DFT results

Al₂SSe₂ (I4₁md), -1.2% [110] uniaxial strain
functional: r2SCAN meta-GGA
average volume per atom: 27 Å^3/atom

Co₃FePd₃ (Imm2), at 12 GPa
functional: DFT (PBEsol)
average volume per atom: 12 Å^3/atom

La4PdAg3 (Pmm2)
functional: SevenNet-l3i5 (machine-learned potential)
average volume per atom: 28 Å^3/atom

rock-salt GaTe (Fm-3m), +0.5% uniaxial strain along [110]
functional: LAK
average volume per atom: 27 Å^3/atom
experiment: unstrained GaTe (C2/m): volume = 29.94 Å³/atom (diffraction)

C₂₈H₂₀F₄N₆ (P2₁/m), at 3 GPa
functional: DFT-LDA
average volume per atom: 8 Å^3/atom
experiment: C28H20F4N6 (P21/m) at ambient pressure: volume = 10.30 Å³/atom (200 K, diffraction)

BaV2PbO6 (P4/mmm)
functional: r2SCAN meta-GGA
average volume per atom: 12 Å^3/atom

BaIrF6 (R-3m), -1.5% uniaxial strain along [11-20]
functional: SevenNet-0 (machine-learned potential)
average volume per atom: 16 Å^3/atom
experiment: unstrained BaIrF6 (R-3): volume = 14.38 Å³/atom (293 K, diffraction)

AsGa₄NP₂ (P3m1)
functional: r2SCAN meta-GGA
average volume per atom: 19 Å^3/atom

Li₂Na₂O₄Ta (C2/m)
functional: r2SCAN meta-GGA
average volume per atom: 12 Å^3/atom

VIrSi (P-62m)
functional: DFT (PBEsol)
average volume per atom: 14 Å^3/atom

BaRh₃Zn₂ (P6/mmm), biaxial ε∥ = -2.4%, (0001) plane
functional: HSE06 hybrid DFT
average volume per atom: 18 Å^3/atom

Ti2Cu3 (I4/mmm)
functional: EAM (force field)
average volume per atom: 14 Å^3/atom
experiment: volume = 13.77 Å³/atom (diffraction)